Calculated properties

## K2NaHfOF5 (I4mm)
SCAN+rVV10 results
remark: doubtful: it includes the strain energy of another functional's geometry
formation energy per atom: -3.4 eV atom⁻¹

## Ba<sub>4</sub>PTe<sub>2</sub>Br (I4/mmm, no. 139)
HSE06 hybrid DFT results
formation energy per atom: -1.9 eV atom⁻¹

## IrSn2 (Fm-3m)
HLE17 results
electronic density of states near the Fermi level (within about 0.2 eV): 0.405 states/eV per atom
Fermi velocity averaged over the Fermi surface: 8.062 10⁵ m/s

## alpha-quartz GeO<sub>2</sub> (P3<sub>1</sub>21, no. 152)
HSE06 hybrid DFT results
unit cell dimension a: 5.064 Å
lattice constant c: 5.692 Å
density ρ: 4.123 g/cm3
avg. NN distance r<sub>NN</sub>: 1.736 Å
distance from oxygen to the closest atom in its first coordination shell: 1.736 Å
longest O bond length in the first coordination shell: 1.741 Å
lab value: a = 4.982, c = 5.659 Å (hexagonal), density 4.228 g/cm³ (α-quartz type, 298 K)

## Sn<sub>2</sub>Ni<sub>3</sub>Pd<sub>4</sub> (C2/m, no. 12)
HISS results
calculated VBM–CBM gap: 0.0 eV

## NbSrF<sub>6</sub> (Fm-3m, no. 225)
PET-MAD-S 1.6 (machine-learned potential) results
K<sub>0</sub>: 49 GPa

## Hf<sub>2</sub>LaMg<sub>3</sub> (P4/mmm, no. 123)
r2SCAN meta-GGA results
formation energy per atom: 0.1 eV atom⁻¹

## Mg2Ga (P-62m)
r2SCAN meta-GGA results
V/N: 20 Å³ per atom
lab value: Mg2Ga (P-62c): volume 20.15 Å³/atom (diffraction)

## IrCoLa (Imma, no. 74), at 20 GPa
MACE-MPA-0 (machine-learned potential) results
remark: without LO-TO splitting
highest Γ-point phonon frequency: 253 cm^-1

## Mn<sub>3</sub>VSe<sub>6</sub> (R-3, no. 148), +0.8% biaxial strain in the (0001) plane
DFT (PBEsol) results
V/N: 18 Å³ per atom

## Al<sub>2</sub>Pt<sub>5</sub>U (I4/mmm, no. 139)
r2SCAN meta-GGA results
V/N: 16 Å³ per atom

## Pt<sub>2</sub>Mo<sub>3</sub> (P6<sub>3</sub>/mmc, no. 194)
r2SCAN meta-GGA results
remark: doubtful: it includes the strain energy of another functional's geometry
formation energy per atom: 0.5 eV atom⁻¹

## AlGaPAs (Pmm2, no. 25), +2.25% biaxial strain in the (100) plane
DFT (PBEsol) results
min. optical phonon freq. at Γ (imag. as negative): 97.55 cm^-1

## ZnMnSc<sub>2</sub> (Cmmm, no. 65), spins parallel
DFT-LDA results
electronic density of states near the Fermi level (within about 0.4 eV): 1.138 states/eV per atom
spin polarisation of the electronic states near the Fermi level: -45.53 %
largest local spin magnetic moment μ<sub>spin</sub>: 1.629 Bohr magnetons

## Al<sub>2</sub>ZnO<sub>4</sub> spinel, -1% uniaxial strain along [110]
HSE06 hybrid DFT results
calculated smallest valence-to-conduction band gap at the same k-point: 5.949 eV
orientationally averaged effective hole mass (harmonic average): 1.022 mₑ
strain energy per atom: 0.977 meV per atom
stress along the uniaxial loading direction (positive for tension): -3.079 GPa

## BiSc<sub>2</sub>LiO<sub>6</sub> (R3, no. 146), R3 order with 25% unlike pairs
DFT (PBEsol) results
V/N: 12 Å³ per atom

## Co4Rh5Zn (P4/mmm)
DFT (PBEsol) results
magnetization M: 0.7 μ_B/atom

## MgSiAsP (P1, no. 1), P1 order with 58% unlike pairs
HSE06 hybrid DFT results
calculated VBM–CBM gap: 1.9 eV

## Hf2GeSiO8 (P-4m2), +1.5% biaxial strain in the (001) plane
mBJ results
orientationally averaged effective hole mass (harmonic average): 2.977 mₑ

## FeTe (Cmcm, no. 63), on the lattice of VTe
AM05 results
magnetization M: 0.0 μ_B/atom

## C<sub>10</sub>H<sub>14</sub>N<sub>4</sub>NiO<sub>10</sub> (P-1, no. 2), at 6 GPa
HLE17 results
largest local spin magnetic moment μ<sub>spin</sub>: 1.606 Bohr magnetons

## Ga<sub>4</sub>AuPt<sub>3</sub> (P4/mmm, no. 123)
r2SCAN meta-GGA results
formation energy per atom: -0.4 eV atom⁻¹

## TaZrSr<sub>2</sub>O<sub>6</sub> (Fm-3m, no. 225)
vdW-DF3-opt2 results
electronic density of states near the Fermi level (within about 0.2 eV): 0.193 states/eV per atom

## Ga<sub>3</sub>In<sub>3</sub>PAs<sub>5</sub> (R3, no. 146)
MACE-MPA-0 (machine-learned potential) results
V/N: 26 Å³ per atom